DFT results

According to HSE, orthorhombic CoHf2N (No. 63) has a theoretical Eg of 0.00 eV.
At the SOGGA11 level, rhombohedral CaSr (No. 166) shows an E_form of 0.03 eV/atom.
According to r²SCAN, rhombohedral Au2PtBa3Sb3 (No. 155) (same cell size and shape as Ba3PtAu2As3) (remark: without LO-TO splitting) has a highest-frequency Γ mode without LO–TO splitting of 230 cm⁻¹.
According to HSE, tetragonal NiZrSi2 (No. 129) has an E_form of -0.69 eV/atom.
According to HSE06+D3, monoclinic H2HgF4 (No. 12) (remark: doubtful: two programs disagree under rVV10) has a theoretical Eg of 4.50 eV.
At the optB88-vdW level, cubic V3P (No. 223) shows a density of states N(E) averaged over approximately EF ± 0.2 eV of 0.713 states/eV per atom.
According to PET-OMAD-S (machine-learned potential), orthorhombic Ni2Sc2Ge (No. 71) (biaxial ε∥ = +3%, (010) plane) has a strain energy of 16.59 meV per atom and an average in-plane stress (tensile positive) of 5.667 GPa.
According to r2SCAN+SOC, tetragonal CuPt6Sc (No. 123) has a density of states N(E) averaged over approximately EF ± 0.2 eV of 0.891 states/eV per atom.
At the r²SCAN level, tetragonal TlCd2AgSe4 (No. 121) shows an E_form of -0.50 eV/atom.
At the GGA-PBEsol level, tetragonal InZnY2 (No. 123) (-1.2% strain applied along the [001] axis) shows a lowest zone-center optical phonon frequency (negative if imaginary) of 104.5 cm⁻¹.
According to HSE12s, tetragonal Cr2Nb (No. 141) has a V/N of 13.4 A^3/atom. Measurements on Cr2Nb (Fd-3m) find a volume of 14.13 Å³/atom (diffraction).
At the LDA level, orthorhombic ZnZrSb2 (No. 38) shows a theoretical Eg of 0.00 eV.
At the vdW-DF-cx level, orthorhombic sulphuryl chloride (No. 43) (at a pressure of 4 GPa) shows a V/N of 17.1 A^3/atom.
At the LAK level, monoclinic Au4Tl2KRbTe4 (No. 12) (remark: doubtful: it includes the strain energy of another functional's geometry) shows an E_form of -0.55 eV/atom.
At the PBEsol0 level, CdCN2 (R-3m) shows a theoretical lowest direct bandgap of 4.408 eV.
At the r²SCAN level, orthorhombic ScSbGa2O6 (No. 27) shows an E_form of -2.26 eV/atom.
According to GGA-PBEsol, tetragonal SnRb2Cl4Br2 (No. 139) has an electron effective mass m* of 0.41 m₀.
According to HISS, trigonal Bi2CaBa2 (No. 164) has an electron effective mass m* of 0.13 m₀.
At the MACE-MPA-0 (machine-learned potential) level, orthorhombic BiCuSrS3 (No. 63) (remark: without LO-TO splitting) shows a highest-frequency Γ mode without LO–TO splitting of 280 cm⁻¹.
According to GGA-PBEsol, Be2Pb2PAs3 (C2) has a theoretical Eg of 0.00 eV.
At the GGA-PBEsol level, B1 indium(II) selenide (biaxial ε∥ = +0.75%, (001) plane) (remark: doubtful: the k-mesh, or the interpolation on it, may be too coarse) shows a V/N of 24.8 A^3/atom.
At the B1WC level, rhombohedral SiGe (No. 166) (biaxial ε∥ = -1.5%, (0001) plane) shows a theoretical lowest direct bandgap of 1.450 eV.
At the r2SCAN+rVV10 level, orthorhombic Ga2In3P4As (No. 44) (biaxial ε∥ = -0.5%, (001) plane) shows a strain energy of 0.401 meV per atom and an average in-plane stress (tensile positive) of -0.545 GPa.
At the r2SCAN+D3(BJ) level, MgNbVO2F8 (Cm) (+3.6% uniaxial strain along [100]) shows a strain energy of 2.700 meV per atom and a uniaxial stress (tension positive) of 1.623 GPa.